- Ti4Ni3PtSi4 (P-43m): PET-OMat-S (machine-learned potential) volume per atom 15 A^3/atom
- Ag2ZnSiSO3 (Pc): MACE-MPA-0+D3(BJ) (machine-learned potential) volume per atom 14 A^3/atom
- La2NiSi3 (P-6m2): SevenNet-l3i5 (machine-learned potential) volume per atom 21 A^3/atom
- Hf3S4Se2 (Cm): PBE+D3(BJ) volume per atom 22 A^3/atom
- SiGe (Pmma): DFT (PBEsol) volume per atom 21 A^3/atom
- FeCoPt2 (Pmmm): DFT (PBEsol) volume per atom 13 A^3/atom
- TaWN2 (P-6m2): PET-OMat-S (machine-learned potential) volume per atom 11 A^3/atom
- ordered In0.5Ga0.5As (Cm): PET-MAD-S 1.6 (machine-learned potential) volume per atom 26 A^3/atom
- ordered ZnSe0.5S0.5 (P-4m2): PET-MAD-S 1.6 (machine-learned potential) volume per atom 21 A^3/atom
- Al2GaAs3 (Imm2): MACE-MPA-0 (machine-learned potential) volume per atom 23 A^3/atom
- ordered Cs0.5Rb0.5O (Imm2): DFT (PBE) volume per atom 25 A^3/atom
- MgCdSTe (Pmm2): DFT (PBEsol) volume per atom 28 A^3/atom
- K3AuGe4 (Pmmn): PET-MAD-S 1.6 (machine-learned potential) volume per atom 30 A^3/atom; vs observed: volume 30.13 Å³/atom (diffraction)
- Pd3P2S8 (P-3m1): PET-OMat-S+D3(BJ) (machine-learned potential) volume per atom 22 A^3/atom; vs observed: volume 22.54 Å³/atom (diffraction)
- Fe2Co (Cmme): DFT (PBE) volume per atom 12 A^3/atom
- NiNbO4 (P2/c): r2SCAN+rVV10 volume per atom 10 A^3/atom
- Ga3In2AsSb4 (Cm): PET-OMat-S (machine-learned potential) volume per atom 31 A^3/atom
- ordered Al0.25In0.75N (P3m1): PBE+D3(BJ) volume per atom 15 A^3/atom
- rock-salt PbSe (Fm-3m): SevenNet-0 (machine-learned potential) volume per atom 30 A^3/atom; vs observed: volume 28.45 Å³/atom (120 K, diffraction)
- gahnite (zinc aluminate): DFT (PBEsol) volume per atom 9 A^3/atom; vs observed: volume 9.46 Å³/atom (diffraction)
- WSiC2 (P6_3mc): PET-MAD-S 1.6 (machine-learned potential) volume per atom 11 A^3/atom
- B2 GdZn: PET-OMat-S (machine-learned potential) volume per atom 24 A^3/atom; vs observed: volume 23.68 Å³/atom (diffraction)
- ordered Na0.5Li0.5TaO3 (R32): SevenNet-0 (machine-learned potential) volume per atom 12 A^3/atom
- NbAl12 (Im-3): DFT (PBEsol) volume per atom 17 A^3/atom
- TiGeO4 (Cmmm): PET-OMAD-S (machine-learned potential) volume per atom 10 A^3/atom
- ordered Rb0.5Na0.5Cl0.5I0.5 (P4mm): DFT (PBE) volume per atom 39 A^3/atom
- aluminium trichloride (AlCl3) (C2/m): PBE+D3(BJ) volume per atom 22 A^3/atom; vs observed: volume 22.09 Å³/atom (diffraction)
- chalcopyrite cadmium germanium diphosphide (I-42d): PET-OMat-S (machine-learned potential) volume per atom 23 A^3/atom; vs observed: volume 22.15 Å³/atom (diffraction)
- Mo2Si3C5 (Imm2): r2SCAN meta-GGA volume per atom 11 A^3/atom
- ordered AlSb0.5As0.5 (P-4m2): r2SCAN+D3(BJ) volume per atom 26 A^3/atom
- CuAu-ordered InGaP2 (P-4m2): PET-MAD-S 1.6+D3(BJ) (machine-learned potential) volume per atom 23 A^3/atom
- CsMn2P2 (I4/mmm): DFT (PBEsol) volume per atom 20 A^3/atom; vs observed: volume 23.87 Å³/atom (diffraction)